formula, space group, method, formation energy [eV atom⁻¹], lab value
tetragonal Nd4InSbS9, P43212, PBEsol, -1.57, -
rhombohedral chromium(III) fluoride, R-3c, r²SCAN+U, -3.04, formation enthalpy = -277 kcal/mol (298 K)
TaV2 Laves phase, Fd-3m, MS2, -0.09, -
Ba3NiTa2O9, P-3m1, revPBE+D3, -2.70, -
zircon-type europium orthovanadate, -, r²SCAN+D3, -2.99, -
PdIn, Pm-3m, LAK, -0.52, "formation enthalpy = -122.8 kJ/mol, or -0.6364 eV/atom (powder, 320 K, liquid-tin solution calorimetry)"
orthorhombic rhodium(III) sulfide, Pbcn, "MACE-MPA-0 (a learned potential that was trained on PBE), at its own relaxed structure and not DFT's", -0.43, formation enthalpy = -262.47 kJ/mol (298 K)
orthorhombic HgCdSBr, Cmmm, BEEF-vdW, -0.24, -
α-thorium dicarbide, -, "PET-OMat (a learned potential that was trained on PBE), at its own relaxed structure and not DFT's", -0.25, "formation enthalpy = -122.2 kJ/mol, or -0.4222 eV/atom (monoclinic, 298 K)"
orthorhombic divanadium carbide, Pbcn, optB86b-vdW, -0.53, "V2C (β, hexagonal, P63/mmc): formation enthalpy = -147.4 kJ/mol, or -0.5092 eV/atom (298 K)"
tetragonal Ti2Ag, I4/mmm, HSE06+D3, -0.03, "formation enthalpy = -6.901 kJ/mol (powder, direct synthesis calorimetry)"
monoclinic dicopper tin trisulfide, Cc, PBEsol, -0.36, formation enthalpy = -264 kJ/mol (from its formation enthalpy from sulphides)
orthorhombic BaEu2ZnO5, Pnma, HSEsol, -2.69, -
orthorhombic strontium plumbate, -, r²SCAN, -1.91, "formation enthalpy = -949.4 kJ/mol (powder, 298.15 K, isoperibol solution calorimetry in 6M HCl)"
orthorhombic MgTe2O5, Pbcn, PBE+D3, -1.53, -
orthorhombic CuSe3Br, Pmna, SCAN, -0.18, -